DFT results

Within mBJ, a neutral Al interstitial in Al4GeO8 (C2/m) (26-atom cell) is found to have a theoretical largest energy gap near the Fermi level of 2.177 eV and a theoretical highest occupied to lowest unoccupied eigenvalue gap of 1.773 eV. Within GGA-PBEsol, the neutral Mg vacancy in MgGeO₃ ilmenite (calculated in a cell of 40 atoms) is found to have a mean radial displacement of the defect's first coordination shell (positive outward) of 0.088 Å and a largest host-atom relaxation distance of 0.116 Å. Within r2SCAN meta-GGA, HfWCN (P3m1, #156) is found to have an electronic density of states near the Fermi level (within about 0.4 eV) of 0.365 states/eV per atom. the corundum-type In₂O₃(0001) surface (R3̄c, #167) (7.3 Å slab) was studied in r2SCAN meta-GGA, where its electron affinity (EA) equals 4.6 eV. Experiment gives In2O3 (Ia-3) an electron affinity of 4.5 eV. Within GGA-PBEsol, the FeCu(110) surface (P4/mmm, #123) (8.7 Å slab) is found to have a magnetization M of 1.4 Bohr magnetons per atom. Within GGA-PBE, Ba₂SnTiO₆ (P4mm, #99) is found to have a static relative permittivity of 30. LuTlAsCl (R3m) was studied in SevenNet-0+D3(BJ) (machine-learned potential), where its Hill shear modulus equals 13.86 GPa, its Young's modulus E in the Hill approximation equals 36.81 GPa, its elastic constant C11 equals 61.04 GPa, its elastic constant C12 equals 25.70 GPa, its elastic constant C13 equals 24.94 GPa and its elastic constant C33 equals 49.94 GPa. Within GGA-PBEsol, Ge substituting for Sb (next to 4 Ga) in In2Ga3Sb5 (Imm2) (20% Ge) is found to have a theoretical highest occupied to lowest unoccupied eigenvalue gap of 0.000 eV. Within PBE+rVV10L, In incorporated on the Ge sublattice (site 3 of 3) in Sn₂Ge₃Si₃ (P3m1, #156) (on 1 of 12 sublattice sites) (remark: doubtful) is found to have a total magnetic moment per cell of 0.280 Bohr magnetons and a maximum local spin moment of 0.036 Bohr magnetons. Within GGA-PBE, neutral O in an interstitial position in HfN (I4/mmm, #139) (32-atom supercell at +0.75% (001) epitaxial strain) is found to have an electronic density of states near the Fermi level (within about 0.4 eV) of 0.309 states/eV per atom. the Al₂PAs(010) surface (Cm, #8) (6.0 Å slab) was studied in r2SCAN meta-GGA, where its electron affinity (EA) equals 5.1 eV. The neutral Ge vacancy in Heusler LiPd₂Ge (calculated in a cell of 32 atoms) was studied in r2SCAN meta-GGA, where its mean radial displacement of the defect's first coordination shell (positive outward) equals 0.017 Å and its largest host-atom relaxation distance equals 0.036 Å. Within GGA-PBEsol, TiTa₂VO₈ (P2/m, #10) is found to have an enthalpy of formation of -2.8 eV/atom. The (010) surface of GeSi7 (Cmm2) (19.0 Å film, hydrogen-capped) was studied in HSE06@PBE, where its electron affinity (EA) equals 3.7 eV. Within GGA-PBEsol, the CsCl-type CoAl(110) surface (11.9 Å slab) (remark: doubtful: it includes the strain energy of another functional's geometry) is found to have an E_surf of 2.4 J m-2. Within PBE+D3(BJ), Ga incorporated on the Zn sublattice (site 2 of 2) in MgCdZn₂S₄ (R3m, #160) (on 1 of 8 sublattice sites) is found to have a theoretical largest energy gap near the Fermi level of 1.248 eV and a theoretical highest occupied to lowest unoccupied eigenvalue gap of 0.000 eV. Within r2SCAN+rVV10, In₂GaAlO₆ (R3, #146) is found to have a volume of 10 Å3/atom. Within GGA-PBE, the (11-20) surface of GeSi2C2Sn (P3m1) (5.3 Å film) is found to have an ionization energy of 4.5 eV. The neutral O vacancy (next to 2 Mg and 4 Zn) in MgZn₃O₄ (Pm3̄m, #221) (calculated in a cell of 32 atoms) was studied in HSE06@PBE, where its theoretical largest energy gap near the Fermi level equals 2.445 eV and its theoretical highest occupied to lowest unoccupied eigenvalue gap equals 2.445 eV. Experiment gives MgZn3O4 (alloy, P63mc) a band gap of 3.83 eV (film, optical absorption). Within WC, the CsBaI₃(001) surface (Pnma, #62) (10.1 Å slab) is found to have an ionization energy of 5.3 eV. Cl incorporated on the O sublattice in LiTi₂O₄ spinel (doped with 12.5% chlorine) was studied in GGA-PBEsol, where its electronic density of states near the Fermi level (within about 0.4 eV) equals 0.501 states/eV per atom. The (11-20) surface of CdZnSe2 (R3m) (10.3 Å film) was studied in HSE06@PBE, where its electron affinity (EA) equals 3.9 eV. Within PET-OMAD-S (machine-learned potential), the orthorhombic Bi₂Se₃(100) surface (17.5 Å slab) is found to have an E_surf of 0.1 J m-2. A neutral Ti self-interstitial in TaTiSe₄ (P6̄m2, #187) (calculated in a cell of 24 atoms) was studied in DFT-LDA, where its electronic density of states near the Fermi level (within about 0.4 eV) equals 0.613 states/eV per atom.